DFT results

| crystal | space group | system | method | remark | result | observed |
|---|---|---|---|---|---|---|
| TaNbAsBi | No. 25 | - | DFT-PBEsol | - | Hill-averaged shear modulus G_H 69.06 GPa; VRH-averaged elastic modulus E 179.4 GPa; ν_VRH 0.299; polycrystalline longitudinal sound velocity 4.531 km s⁻¹; transverse acoustic velocity v_T in polycrystalline form 2.428 km s⁻¹; θ_D from the mean sound velocity 298.6 K | - |
| AlIn6P7 | No. 119 | - | DFT-PBEsol | - | elastic stiffness constant C13 54.78 GPa; elastic stiffness constant C33 97.41 GPa; elastic stiffness constant C44 44.68 GPa; ν_VRH 0.291; empirically predicted hardness H_V 5.099 GPa; polycrystalline longitudinal sound velocity 5.047 km s⁻¹ | - |
| Ni2RuW | No. 139 | - | LDA (VWN) | - | electronic density of states near the Fermi level (within about 0.2 eV) 1.085 states/eV per atom; Fermi velocity averaged over the Fermi surface 2.473 10⁵ m/s | - |
| ZnIr2Ba2 | No. 166 | - | rMS-RPBEl | - | computed band-gap energy 0.00 eV | - |
| antifluorite Li2O | - | uniaxial [001] strain of +1.5% | r²SCAN+D4 | without LO-TO splitting | top zone-centre optical mode 552 cm-1 | unstrained Li2O (antifluorite, Fm-3m): highest zone-centre phonon 520 cm⁻¹ (powder, Raman spectroscopy) |
| Cr2AgScO8 | No. 119 | pressurized to 5 GPa | DFT-r2SCAN | - | mean atomic volume 11.8 Å3/atom | - |
| Ta2GeSi3 | Amm2 | - | DFT-PBEsol | without LO-TO splitting | top zone-centre optical mode 339 cm-1 | - |
| TiTe2 | P63mc | - | r²SCAN+rVV10 | - | enthalpy of formation -0.83 eV/atom | TiTe2 (P-3m1): formation enthalpy -50.9 kcal/mol |
| Cu4SSeTe2 | No. 156 | +3% (10-10) biaxial strain | DFT-r2SCAN | without LO-TO splitting | top zone-centre optical mode 265 cm-1 | - |
| GaAuSTe | No. 24 | - | PET-OMAD-S (machine-learned potential) | - | enthalpy of formation -0.22 eV/atom | - |
| Ru3CN2 | No. 38 | - | DFT-HSE06 | without LO-TO splitting | top zone-centre optical mode 720 cm-1 | - |
| NaRbS | No. 129 | - | GW (G0W0 from PBE) | - | computed band-gap energy 4.09 eV | - |